Computed values

compound, space group, functional, cell volume per atom [Å^3/atom], observed
NaInSe2, R-3m, PBEsol, 23.7, volume 23.79 Å³/atom (diffraction)
Mn2CoCuSb2, P-4m2, PBEsol, 16.8, -
ordered AlAs0.75Sb0.25, Pm, PET-MAD-S 1.6 (machine-learned potential), 24.5, -
rock-salt TiN, Fm-3m, MACE-MPA-0 (machine-learned potential), 9.5, volume 9.51 Å³/atom (diffraction)
CoPd, R-3m, MACE-MPA-0 (machine-learned potential), 13.5, -
ordered Na0.25Li0.75F, Pm-3m, r2SCAN+rVV10, 9.2, -
InAlAsSb, P222_1, PBE, 29.6, -
In3GaAs2P2, Amm2, PBEsol, 25.3, -
Y2ScAl5N8, P1, LDA, 10.2, -
zinc-blende BP, F-43m, GFN1-xTB (tight binding), 12.0, volume 11.68 Å³/atom (diffraction)
La2Ni2Pd2Zn3Ge3, P-3m1, PBEsol, 17.1, -
ordered InAs0.6Sb0.4, Imm2, PBE, 32.2, -
CdZn4S4Te, R3m, Stillinger-Weber (force field), 22.6, -
NbMo2, P-3m1, MACE-MPA-0 (machine-learned potential), 16.5, -
HfSiO4, F-43m, MACE-MPA-0 (machine-learned potential), 23.4, HfSiO4 (I41/amd): volume 10.73 Å³/atom (diffraction)
Ba2HfZrSO5, Imma, SevenNet-0 (machine-learned potential), 16.8, -